Simulation summary

At the HSE06 level, Cr3(PO4)2 (P21/c) shows a computed electronic band gap of 3.94 eV. According to r2SCAN, Na₃B₅O₈S (#14) has an E(VB) − E(VB−1) of 0.00 eV. According to r2SCAN+rVV10, Ba₂GeAsN (#11) has a m_e* of 0.27 m_e. At the r2SCAN+rVV10 level, ScPaBr₆ (#12) shows a shortest Sc–Br distance of 2.69 Å and a shortest Pa–Br distance of 2.84 Å. At the r2SCAN level, NbCuSn (#62) shows an ε′(633 nm) of 5.0 and an imaginary permittivity ε″ at 633 nm of 21. According to r2SCAN+U+rVV10, CoPd₂O₆ (#162) has an energy separation to the next valence band of the same spin of 0.06 eV. According to HSE06, CaYCuAs₂ (#186) has a computed lowest direct bandgap of 1.44 eV, a computed band gap in the presence of spin-orbit coupling of 0.19 eV and a computed spin-orbit-corrected direct band-gap energy of 1.36 eV. At the HSE06 level, Ag₂CuSb (#123) shows a computed electronic band gap of 0.00 eV. According to r2SCAN, Zr₂Pd₃Au₄ (#12) has an unscreened Drude plasma frequency ħω_p of 3.35 eV, a minimum unscreened plasma energy over polarizations of 3.07 eV, a lowest plasmon excitation energy of 11.37 eV, a solar absorptance at zero transmittance of 47 %, a luminous transmittance of a 10 nm thick film of 22 % and a spectral extent of optical hyperbolicity of 0.00 eV. According to r2SCAN, Cu₆Hg₃Sb₄S₁₂ (#146) has a shortest Cu–S distance of 2.28 Å, a shortest Sb–S distance of 2.45 Å and a shortest Hg–S distance of 2.55 Å. At the r2SCAN level, BaCa2Pd (Cmcm) shows a computed electronic band gap of 0.00 eV. At the r2SCAN+U level, Cs₂KCeBr₆ (#225) shows a local magnetic moment on Ce of 1.00 μ_B. According to r2SCAN, Ba₃SrY₂Sb₂O₁₂ (#146) has a zz component of the Sr electric-field-gradient tensor in its principal axis system of 1.91 ×10²¹ V/m², an asymmetry parameter of the electric field gradient at Sr of 0.01, a Sr NQCC (absolute value) of 14.1 MHz and a highest Sr NQR frequency of 2.35 MHz. At the r2SCAN level, NaAlP2S6 (Fdd2) shows an electron m* (∥ c) of 0.38 m_e, an a-axis electron effective mass of 2.2 m_e and a m_e* along b of 3.2 m_e. According to r2SCAN, WO3 (P63/mcm) has a m_e* of 0.40 m_e. Experimentally, WO3 (P21/c) has an electron mass of 0.9 m_e (298 K, approximate value). At the r2SCAN level, Sc₃NiRh₂In₃ (#189) shows a Ni NQCC (absolute value) of 13.2 MHz, a highest Ni NQR frequency of 6.60 MHz, a zz component of the Rh electric-field-gradient tensor in its principal axis system of 9.41 ×10²¹ V/m², an asymmetry parameter of the electric field gradient at Rh of 0.00, a zz component of the In electric-field-gradient tensor in its principal axis system of 6.06 ×10²¹ V/m² and an asymmetry parameter of the electric field gradient at In of 0.37. At the HSE06 level, FrPaAs₂ (#166) shows a computed electronic band gap of 1.80 eV. At the r2SCAN level, Hf₂MoO₄(PO₄)₂ (#60) shows a b-axis hole effective mass of 10 m_e, an effective mass of holes in the a direction of 10 m_e and a hole effective mass along the c axis of 25 m_e. At the r2SCAN level, Nb₂MoCo (#123) shows a saturation magnetization of 0.25 T and a spin polarization at the Fermi level of 56 %. At the HSE06 level, NaPb₂ICl₄ (#12) shows a computed electronic band gap of 3.56 eV. At the r2SCAN+rVV10 shifted to the HSE06 gap level, C11H12O4 (Cc) shows a 589 nm refractive index for polarization 28° off the c-axis of 1.57, an index of refraction along b at a wavelength of 589 nm of 1.82 and a refractive index for 589 nm light polarised at an angle of 41° to the a-axis of 1.87. According to r2SCAN+U, Li₄MnFeO₆ (#5) has a shortest Fe–O distance of 1.85 Å, a shortest Mn–O distance of 1.89 Å and a shortest Li–O distance of 1.99 Å. At the r2SCAN level, AlN (F-43m) shows a modulus of rigidity (G) of 132 GPa, a modulus of elasticity of 328 GPa, a Poisson coefficient of 0.24, a mass density of 3.26 g/cm^3, a hydrostatic bulk modulus of 210 GPa and a universal anisotropy factor A_U of 1.3. Experiment gives AlN (2H, P63mc) a density of 3.26 g/cm³. Experiment gives AlN (P63mc) a shear modulus of 131 GPa (ceramic, average over several tests, plate impact tests) and a Young's modulus of 340 GPa (ceramic, 98% AlN). Experiment gives AlN (hexagonal, P63mc) a Poisson's ratio of 0.25 (ceramic). Experiment gives AlN (wurtzite, P63mc) a bulk modulus of 208 GPa (powder, high-pressure XRD). According to r2SCAN, BaRhAl₂ (#63) has an unscreened Drude plasma frequency ħω_p of 3.67 eV, a minimum unscreened plasma energy over polarizations of 2.34 eV, a lowest plasmon excitation energy of 11.46 eV, a plasmonic figure of merit −ε′/ε″ at 633 nm of 0.28, a solar absorptance at zero transmittance of 42 % and a luminous transmittance of a 10 nm thick film of 44 %.